Computed values

NiHfSi (#216), at p = 16 GPa by DFT-PBE => lowest optical phonon at the zone centre (negative if imaginary) 271.0 cm⁻¹, birefringence (extraordinary less ordinary index) 0.000
Lu2Ru3Si5 (Ibam) by revPBE => calculated band gap 0.00 eV
CrB-type CaSi (#63) by DFT-PBE (remark: without LO-TO splitting) => highest zone-center phonon 368 cm⁻¹; vs experimental value: CaSi (Cmcm): highest zone-centre phonon 355.9 cm⁻¹ (film, micro-Raman at room temperature)
PbZn2S2Se (P3m1), on the lattice of HgZn2S2Se by WC => electron effective mass 0.76 electron masses
LaBiAl2O6 (P42/mcm) by MACE-MPA-0 (machine-learned potential) => volume 11.2 Å³ per atom
CsSnI2Br perovskite (P4/mmm) by PET-MAD-S 1.6 (machine-learned potential) => elastic constant C44 5.67 GPa, Poisson's ratio (Hill average) 0.288, longitudinal speed of sound in a polycrystal 2.579 km/s, transverse speed of sound in a polycrystal 1.408 km/s, elastic Debye temperature 131.4 K
Pt2GeSi (Pmn21) by DFT (r2SCAN) => density of states within about 0.2 eV of the Fermi level 0.216 states/eV per atom
NbCo2Al (P4/mmm) by PW91 => formation energy -0.32 eV per atom
SnSi₄C₃Ge₂ (#156) by rSCAN => density of states within about 0.2 eV of the Fermi level 0.210 states/eV per atom
ordered Sn₀.₂₅Ge₀.₇₅O₂ (#71), uniaxial [010] strain of +1.6% by DFT-PBEsol => lattice constant a 5.911 Å, lattice constant b 6.446 Å, lattice constant c 6.458 Å, density 6.271 g/cm³, mean distance to the nearest neighbour 1.905 Å, shortest distance from O to its first shell of neighbours 1.884 Å
Ti₃SrBa₂O₉ (#65), at p = 10 GPa by PW91 (remark: doubtful) => hole mass (harmonic mean over directions) 1.108 m_e
ordered Ge₀.₇₅Si₀.₂₅ (#160), -2.25% biaxial strain parallel to (0001) by DFT-PBEsol => volume 21.2 Å³ per atom
AgBa₂Sb (#225), +1% biaxial strain parallel to (110) by DFT-PBE => calculated smallest direct gap 0.623 eV
ordered Cd₀.₂Zn₀.₈S (#160), +1.2% biaxial strain parallel to (0001) by DFT-PBEsol => lattice constant a 3.889 Å, lattice constant c 47.17 Å, density 4.308 g/cm³, mean distance to the nearest neighbour 2.340 Å, shortest distance from Cd to its first shell of neighbours 2.474 Å, longest distance from Cd to its first shell of neighbours 2.513 Å
SnMoS₄ (#65) by DFT (r2SCAN) => lattice constant a 8.047 Å, lattice constant b 8.129 Å, lattice constant c 3.881 Å, density 4.486 g/cm³, mean distance to the nearest neighbour 2.425 Å
CrVOF5 (P1) by DFT (r2SCAN) => magnetic moment 0.17 μB per atom
Nb₃Zr₂N₅ (#139) by DFT-PBEsol => density of states within about 0.2 eV of the Fermi level 0.407 states/eV per atom
Ga₂NiGd (#65) by WC => density of states within about 0.2 eV of the Fermi level 0.594 states/eV per atom, spin polarisation near the Fermi level -4.62 %, largest spin moment on one atom 6.959 μB
CdAg₂Sn (#225), at p = 12 GPa by DFT (LDA) (remark: doubtful) => mean Fermi velocity 10.00 10⁵ m/s
siderite (FeCO₃), at the lattice parameters of MnCO₃ by DFT (r2SCAN) => mean distance to the nearest neighbour 1.474 Å, mean distance from the Fe site to its 6 nearest neighbours 2.182 Å
4H-Ag (#194), +6.75% [11̄00]/[0001] shear strain by DFT-PBE => density of states within about 0.2 eV of the Fermi level 0.274 states/eV per atom, shear stress 1.407 GPa
Mo2Nb3C2N3 (Amm2) by SevenNet-0 (machine-learned potential) => lowest optical phonon at the zone centre (negative if imaginary) 72.65 cm⁻¹
AlLuO₃ (#140) by DFT-PBEsol => formation energy -3.42 eV per atom
monoclinic ZrO₂, -1.5% biaxial strain parallel to (010) by rigid-ion Morse (force field) => volume 11.6 Å³ per atom; vs experimental value: unstrained ZrO2 (P21/c): volume 11.74 Å³/atom (diffraction)
InGaSb2 (P3m1) by DFT (r2SCAN) => volume 32.0 Å³ per atom
ordered InSe₀.₅S₀.₅ (#186) by PBEsol+D3 => volume 27.1 Å³ per atom
V₃WSe₇Te (#156), at the lattice parameters of WMo₃Se₇Te by vdW-DF2 => density of states within about 0.4 eV of the Fermi level 0.318 states/eV per atom, spin polarisation near the Fermi level -26.61 %, largest spin moment on one atom 1.096 μB
rock salt SrO by RPBE => formation energy -2.56 eV per atom; vs experimental value: formation enthalpy -141 kcal/mol, or -3.06 eV/atom (rock salt)
stannite Cu2CdSnSe4 (I-42m), +3% uniaxial strain along [110] by hybrid DFT (HSE06) => calculated band gap 0.54 eV; vs experimental value: unstrained Cu2CdSnSe4 (tetragonal, I-42m): band gap 0.89 eV
Cu2CdSnO4 (P-3m1), +0.5% biaxial strain in the (10-10) plane by DFT-PBEsol (remark: doubtful) => density of states within about 0.2 eV of the Fermi level 0.426 states/eV per atom
TiTaC₂ (#123), at p = 15 GPa by MACE-MPA-0 (machine-learned potential) => volume 10.2 Å³ per atom
In₈Te₃Se₃S₂ (#6) by HSE06@PBE => calculated band gap 0.83 eV